Calculated properties

According to PBEsol, LaCo (No. 194) (under biaxial strain of -0.5% in the (0001) plane) has a V/N of 21.4 Å³/atom. As measured, unstrained Hf0.5Ti0.5O2 (Pbcn) has a density of 7.21 g/cm³. According to PBEsol, ordered Hf0.5Ti0.5O2 (No. 113) (under biaxial strain of +0.5% in the (001) plane) has an a-axis length of 4.727 Å, a lattice parameter c of 6.131 Å, a mass per unit volume of 7.039 g/cc, a mean NN distance of 1.971 Å, a shortest Ti–neighbor distance in the first coordination shell of 1.939 Å and a maximum distance from Ti to its first-shell neighbors of 2.017 Å. According to r2SCAN+SOC, ScTa2Ga4 (No. 139) (+1.5% biaxial strain parallel to (001), zero out-of-plane strain) has an electronic density of states near the Fermi level (within about 0.2 eV) of 0.360 states/eV per atom, an E_strain of 7.654 meV per atom and a mean biaxial stress (tension positive) of 4.613 GPa. According to PBEsol, ordered SrMg0.25Zn0.75 (No. 139) has a formation enthalpy of -0.10 eV per atom. At the vdW-DF-cx level, Ru3Ge4 (No. 166) (remark: doubtful: the average over energy may be far from the value at the Fermi level itself, and can even change the other way) shows an electronic density of states near the Fermi level (within about 0.2 eV) of 0.524 states/eV per atom. According to RPA@r2SCAN, ordered Hf0.5Zr0.5SSe (No. 6) has an energy relative to the ordered Cm structure of 4.720 meV per atom. According to HSE06, TiNb5Ir2 (No. 115) has an electronic density of states near the Fermi level (within about 0.2 eV) of 0.388 states/eV per atom. At the MACE-MPA-0 (machine-learned potential) level, Zn3SnHg2S6 (No. 1) shows a formation enthalpy of -0.45 eV per atom. According to HSE03, ordered Hf0.5Zr0.5S1.75Se0.25 (No. 156) has an E_onset (α = 10 μm⁻¹) of 2.178 eV, a 589 nm reflectivity of 33.63 %, a real part of the complex refractive index at 589 nm of 3.726, an imaginary refractive index (589 nm) of 0.346, a real part of the complex refractive index at 193 nm of 2.519 and an imaginary refractive index (193 nm) of 1.768. At the PET-MAD-S 1.6 (machine-learned potential) level, Nb3Al2Mo4 (No. 164) (-4.5% [1-100] uniaxial strain, lateral dimensions fixed) shows an E_strain of 30.95 meV per atom and a uniaxial tensile stress (negative in compression) of -14.29 GPa. According to HSE06, Cs2InBiI6 (No. 225) (under biaxial strain of -1.5% in the (111) plane) has an a-axis length of 12.60 Å, a mass per unit volume of 4.495 g/cc, a mean NN distance of 3.351 Å, a shortest Bi–neighbor distance in the first coordination shell of 3.067 Å, a maximum distance from Bi to its first-shell neighbors of 3.067 Å and a perpendicular strain ε_⊥ along the (111) normal of 1.754 %. According to GFN1-xTB (tight binding), HfTi3C2N2 (Pmmm) has a Hill shear modulus of 122.0 GPa, a Young's modulus E in the Hill approximation of 307.9 GPa, a ν_H of 0.262, a polycrystalline longitudinal sound velocity of 6.993 km/s, a shear sound speed (polycrystalline) of 3.970 km/s and an elastic Debye temperature θ_D of 609.2 K. At the PBEsol level, LaAgC (No. 129) shows a calculated bandgap energy of 0.00 eV. At the WC level, wurtzite InN (P63mc) (+2.25% biaxial strain in the (0001) plane) shows an E_strain of 11.18 meV per atom and a mean biaxial stress (tension positive) of 5.287 GPa. According to SevenNet-0 (machine-learned potential), LaIrZn (No. 189) has a formation enthalpy of -0.64 eV per atom. According to PBEsol, Au3Ag4Ni2In3 (No. 156) has a V/N of 17.1 Å³/atom. According to LDA, PdCoO2 delafossite has an electronic density of states near the Fermi level (within about 0.2 eV) of 0.210 states/eV per atom and a ⟨v_F⟩ of 4.191 10⁵ m/s. According to HSE06, SrCa2Cr3Ni3P6 (No. 22) (external pressure of 9 GPa) has an electronic density of states near the Fermi level (within about 0.4 eV) of 0.303 states/eV per atom. According to HSE06, ordered Cd0.2Mg0.8Se0.6Te0.4 (No. 8) has a calculated minimum direct band gap of 2.496 eV. According to PBEsol, Mg3Pb3Se5Te (No. 156) has a conduction-band effective mass of 0.56 m0. At the PBEsol level, La4GePTe2 (No. 74) (Imma atomic arrangement with 46% mixed pairs) shows an electronic density of states near the Fermi level (within about 0.4 eV) of 0.351 states/eV per atom and an energy relative to the ordered P2/m structure of 1.694 meV per atom. Experimentally, unstrained Y2O3 (Ia-3) has a band gap of 5.6 eV (approximate value). At the PBEsol0 level, A-type Y2O3 (P-3m1) (-1.2% uniaxial strain along [1-100]) shows a calculated minimum direct band gap of 6.686 eV. Experiment gives unstrained NbIr (P4/mmm) a volume of 15.66 Å³/atom (diffraction). At the vdW-DF3-opt2 level, CuAu-type NbIr (under biaxial strain of -0.8% in the (100) plane) shows a V/N of 15.6 Å³/atom. At the PBEsol level, Nb8AlCr3Mo4 (No. 221) shows a V/N of 15.7 Å³/atom.